Computed values

trigonal potassium hexafluorostannate (space group P-3m1)
functional: HSE06 hybrid DFT
calculated bandgap energy: 7.86 eV

trigonal BaPb2Cl6 (space group P-31m)
functional: HSEsol
calculated bandgap energy: 4.43 eV

tetragonal Tl4WO5 (space group I-4)
functional: r2SCAN meta-GGA
calculated bandgap energy: 2.31 eV

monoclinic KSn (space group C2/c)
functional: HSE06 hybrid DFT
calculated bandgap energy: 1.11 eV

SnOsS (space group P21/c)
functional: r²SCAN+rVV10
calculated bandgap energy: 0.20 eV

orthorhombic YNi2Al3 (space group Cmcm)
functional: r2SCAN meta-GGA
calculated bandgap energy: 0.00 eV

triclinic Cs2PbO2 (space group P-1)
functional: GW (G0W0 from HSE06)
calculated bandgap energy: 3.68 eV

Rb2CuRhCl6 (space group Cc), no spin
functional: HSEsol
calculated bandgap energy: 2.09 eV

monoclinic lithium indium tungstate (space group C2/c)
functional: HSE06 hybrid DFT
calculated bandgap energy: 4.73 eV

tetragonal Hf2Rh2Sn (space group P4/mbm), without spin polarization
functional: r2SCAN meta-GGA
calculated bandgap energy: 0.00 eV

rhombohedral TlYSe2 (space group R-3m)
functional: DD-r²SCANH with spin-orbit coupling
calculated bandgap energy: 2.00 eV

cubic Ba2TiPoO6 (space group Fm-3m)
functional: HSE06 hybrid DFT
calculated bandgap energy: 3.35 eV

monoclinic ThTiGeO6 (space group Cm)
functional: HSE06 hybrid DFT
calculated bandgap energy: 5.01 eV

tetragonal boron thiophosphate (space group I-4)
functional: r²SCANh
calculated bandgap energy: 3.51 eV
lab value: BPS4 (alloy, Ibam): band gap = 3.3 eV (UV-vis-NIR spectroscopy)

monoclinic IrP3H3 (space group C2/m)
functional: HSE06 hybrid DFT
calculated bandgap energy: 2.20 eV

monoclinic NaNi3O6 (space group C2/m)
functional: r²SCAN+U
calculated bandgap energy: 0.87 eV